First-principles data

Within revPBE+D3(BJ), In$_{3}$GaN$_{3}$As (11$\bar{2}$0) (P3m1, No. 156) (7.1 Å film) (remark: doubtful: the gap is so narrow that the bands may be crossed or inverted) is found to have a theoretical minimum direct band gap of 0.371 eV.
Within SevenNet-0 (machine-learned potential), the neutral H$_{i}$ defect in wurtzite gallium mononitride (36-atom cell, Ga-rich) is found to have a formation enthalpy of 1.86 eV.
Sb$_{4}$S$_{3}$Se$_{3}$ (Pmn2$_{1}$, No. 31) was studied in PBE0@PBE, where its theoretical E$_{gap}$ equals 2.17 eV. Measurements on Sb4S3Se3 (alloy, Pnma) find a band gap of 1.33 eV (nanostructure, optical absorption).
A (11$\bar{2}$0)-oriented surface of indium gallium antimonide (InGa$_{4}$Sb$_{5}$) (R3m, No. 160) (8.8 Å film) was studied in PBE (remark: doubtful: it includes the strain energy of another functional's geometry), where its surface formation energy equals 0.37 J m-2.
Within PBEsol, magnesium zinc selenide (Mg$_{3}$ZnSe$_{4}$) (Cmmm, No. 65) is found to have a volume of 19.8 Å³ per atom.
The neutral V$_{La}$ defect in lanthanum copper oxyselenide (P4/nmm, No. 129) (32-atom cell, from the pure elements) was studied in PBE (remark: doubtful: it includes the strain energy of another functional's geometry), where its formation enthalpy equals 8.32 eV.
The neutral S$_{Br}$ defect in demicheleite-(Br) (bismuth thiobromide) (Pnma, No. 62) (24-atom cell, from the pure elements) was studied in r2SCAN+D3(BJ), where its formation enthalpy equals 2.21 eV.
SrMgC$_{2}$O$_{6}$ (Pmc2$_{1}$, No. 26) was studied in SevenNet-l3i5 (machine-learned potential), where its bulk modulus B equals 62 GPa.
Al substituting for Sn (next to 4 Sn) in Sn2SiGe3 (P3m1) (1 in 12) was studied in PBE, where its unit-cell edge length a equals 4.189 Å, its length of lattice vector c equals 21.15 Å, its average distance from the impurity site to the 4 nearest atoms equals 2.632 Å and its relative change in mean atomic volume equals -1.466 %.
ZnI$_{2}$O$_{6}$ (P3, No. 143) was studied in PBEsol+D3 (remark: doubtful: it includes the strain energy of another functional's geometry), where its E$_{f}$ equals -0.62 eV/atom.
The neutral Sn$_{i}$ defect in SnSi$_{4}$C$_{5}$ (P3m1, No. 156) (30-atom cell) was studied in GFN1-xTB (tight binding), where its theoretical largest spacing between adjacent energy levels near the Fermi level equals 0.556 eV and its theoretical E$_{LUMO}$ − E$_{HOMO}$ equals 0.556 eV.
A (010)-oriented surface of lutetium yttrium nitride (Lu$_{2}$YN$_{3}$) (Immm, No. 71) (7.2 Å film) was studied in HSE06, where its theoretical minimum direct band gap equals 1.235 eV.